Computed values

Formula & Space group & experiment & Functional & Bulk modulus [GPa] \\
\hline
CdGa$_{4}$As$_{4}$S & R3m & - & r2SCAN+rVV10 & 72 \\
Ra4CoO6 & R-3c & - & r2SCAN+rVV10 & 81 \\
thortveitite-type scandium pyrogermanate & C2/m & - & r2SCAN meta-GGA & 155 \\
Ba$_{3}$Sr$_{4}$O$_{7}$ & R-3m & - & r2SCAN meta-GGA & 85 \\
BaSn3S4 & Pm & - & r2SCAN+rVV10 & 39 \\
strontium pyroarsenate & C2/m & - & r2SCAN meta-GGA & 74 \\
inverse spinel nickel ferrite & P4$_{1}$22 & NiFe2O4 (Fd-3m): bulk modulus = 198.2 GPa (single crystal, from measured single-crystal elastic constants) & r2SCAN+U & 198 \\
Cr3Si-type V$_{3}$Ni & - & - & r2SCAN meta-GGA & 202 \\
BaGa2B2O7 & Cmcm & - & r2SCAN+rVV10 & 93 \\
tetragonal AuLa5Te4 & I4/m & - & r2SCAN+rVV10 & 60 \\
Sc2Zr8O19 & P-4m2 & - & r2SCAN meta-GGA & 206 \\
manganese monoboride & Cmcm & - & r2SCAN meta-GGA & 252 \\
Ca$_{5}$ZnO$_{6}$ & C2/m & - & r2SCAN+rVV10 & 127 \\
SrZnSnSe4 & Fdd2 & - & r2SCAN meta-GGA & 34 \\
Pb$_{2}$Bi$_{2}$Te$_{5}$ & P-3m1 & - & r2SCAN+rVV10 & 34 \\
Bi$_{3}$Te$_{2}$Se$_{2}$ & C2/m & - & r2SCAN+rVV10 & 34 \\
Pt$_{11}$AlGe$_{24}$ & P2/m & - & r2SCAN meta-GGA & 119 \\
CuGa$_{15}$Si$_{16}$O$_{48}$ & P31m & - & r2SCAN meta-GGA & 153 \\
AgSn$_{2}$As$_{3}$ & Cc & - & r2SCAN+rVV10 & 59 \\
RbHgSb & P6$_{3}$/mmc & - & r2SCAN+rVV10 & 26 \\
ordered Mg$_{0.4}$Zn$_{0.6}$ & R-3m & - & r2SCAN meta-GGA & 68 \\
orthorhombic GaLiCs2P2 & Ibam & - & r2SCAN+rVV10 & 25 \\
TbCoSi & Pnma & - & r2SCAN meta-GGA & 94 \\
Y2GaSbO7 & Imma & - & r2SCAN meta-GGA & 192 \\